* Ir3Si [I4/mcm, tetragonal]: hybrid DFT (HSE06) (remark: doubtful: it includes the strain energy of another functional's geometry) formation energy -0.51 eV per atom; vs observed: formation enthalpy = -36.7 kcal/mol (298 K)
* Cu2InGaTe4 [I-42m]: hybrid DFT (HSE06) calculated maximum gap around the Fermi energy 0.818 eV, calculated energy gap between occupied and unoccupied states 0.818 eV; vs observed: Cu2InGaTe4 (alloy, I-42d): band gap = 1.27 eV (film, optical absorption)
* La2NiSb (010) surface [Pnma, orthorhombic], 9.0 Å film: DFT (r2SCAN) density of states N(E) averaged over approximately E_F ± 0.2 eV 0.855 states/eV per atom
* Pd9GaSn2 [I4mm], neutral Sn vacancy (site 2 of 2), 24-atom cell, from the pure elements: hybrid DFT (HSE06) (remark: doubtful: it includes the strain energy of another functional's geometry) formation enthalpy 3.58 eV
* BiLaRb2S4 [P2/m, monoclinic], neutral vacancy on the sulfur sublattice (VS) (next to 2 Bi and 1 La), 32-atom cell, from the pure elements: DFT (PBEsol) formation enthalpy 2.74 eV
* CaIr2Ti2 (100) surface [I4/mmm, tetragonal], 4.2 Å film: DFT (PBEsol) work function Φ 3.46 eV
* La3Rh7Au2 [C2/m], neutral La-on-Au antisite, 36-atom cell: DFT (PBEsol) density of states N(E) averaged over approximately E_F ± 0.4 eV 0.704 states/eV per atom
* AsNaNiO4 [R-3, rhombohedral], hydrogen on the oxygen site (HO) (3-fold site), 1 in 24: hybrid DFT (HSE06) calculated maximum gap around the Fermi energy 2.362 eV, calculated energy gap between occupied and unoccupied states 2.362 eV, total magnetic moment per cell 11 μB, largest local spin magnetic moment μ_spin 1.753 μB
* Pb2SSn2Te3 [C2/m, monoclinic]: DFT (PBEsol) cell volume per atom 30.2 Å3/atom
* Br3ClGe4O4Zn2 [P1, triclinic]: DFT (LDA) (remark: doubtful: it includes the strain energy of another functional's geometry) E_mix (ref. Ge2ZnO2Cl2 and Ge2ZnO2Br2, both C2/m) 0.988 meV per atom
* Cl2I2MgRb2 (100) surface [I4/mmm, tetragonal], 7.6 Å film: DFT (r2SCAN) calculated minimum vertical band gap 3.774 eV
* Bi3AsSe3 [P21/m], (010) surface, 6.3 Å film: DFT (LDA) EA 4.62 eV
* TiSi2 [P3212], Zn substituting for Si, 1 in 18: hybrid DFT (HSE06) substitution energy 1.56 eV
* Br4I2Rb2Te [I4/m, tetragonal], neutral antisite tellurium on the iodine sublattice (TeI), 36-atom cell, from the pure elements: DFT (PBEsol) formation enthalpy 2.10 eV
* Co2Ge2Lu [I4/mmm, tetragonal]: r²SCAN+rVV10 cell volume per atom 14.9 Å3/atom
* AgCaNRhSr [Pmmm, orthorhombic]: DFT (PBEsol) cell volume per atom 20.1 Å3/atom
* As3Pd4SbSr2 [P-4m2, tetragonal], neutral vacancy on the strontium sublattice (VSr), 30-atom cell: mBEEF density of states N(E) averaged over approximately E_F ± 0.4 eV 0.503 states/eV per atom
* C4Hf2MoN4Zr5 [Fmm2, orthorhombic], close pair: hybrid DFT (HSE06) density of states N(E) averaged over approximately E_F ± 0.4 eV 0.198 states/eV per atom
* BaCaPd10 [Pmmm], neutral Pd vacancy (site 4 of 5), 24-atom cell: BLYP density of states N(E) averaged over approximately E_F ± 0.4 eV 0.878 states/eV per atom
* Hf2RuSi2 [C2/m], (010) surface, 8.0 Å film: HISS density of states N(E) averaged over approximately E_F ± 0.2 eV 0.459 states/eV per atom
* V3AsN [Cmcm], P substituting for N, 1 in 6: mBEEF density of states N(E) averaged over approximately E_F ± 0.4 eV 0.808 states/eV per atom
* AsPt4S6Se5Zr2 [Cm, monoclinic], close pair: r²SCAN+D3(BJ) minimum As–As separation 3.055 Å
* NTi2Zr [Cmmm, orthorhombic], neutral vacancy on the titanium sublattice (VTi), 36-atom cell, from the pure elements: DFT (PBEsol) formation enthalpy 3.99 eV
* Bi3SbTe6 [P21/m, monoclinic], zirconium on the bismuth site (ZrBi) (site 2 of 3), 1 in 12: DFT (LDA) (remark: doubtful: it includes the strain energy of another functional's geometry) substitution energy -1.47 eV